When Mn4Nb2O9 in P-3c1 is calculated with r²SCAN+U, the volume is 11.7 Å³ per atom. Measurements on it find a volume of 10.96 Å³/atom (diffraction).

When Sc15N17 in P4/nmm is calculated with r²SCAN+rVV10, the volume is 11.7 Å³ per atom.

When tetragonal HfPt8 in I4/mmm is calculated with r2SCAN, the volume is 15.6 Å³ per atom.

When monoclinic LiCa6LaTi8O24 in Pm is calculated with PBE0, the volume is 11.2 Å³ per atom.

We ran r2SCAN on cubic NbMnCo2 in Fm-3m and found that its volume is 13.3 Å³ per atom.

We ran r2SCAN on MgTi4C2N3 in Immm and found that its volume is 9.8 Å³ per atom.

When tetragonal NbV3Re4 in I4/mmm is calculated with r2SCAN, the volume is 14.4 Å³ per atom.

When triclinic GdIn7TeSe19 in P1 is calculated with r²SCAN+rVV10, the volume is 28.9 Å³ per atom.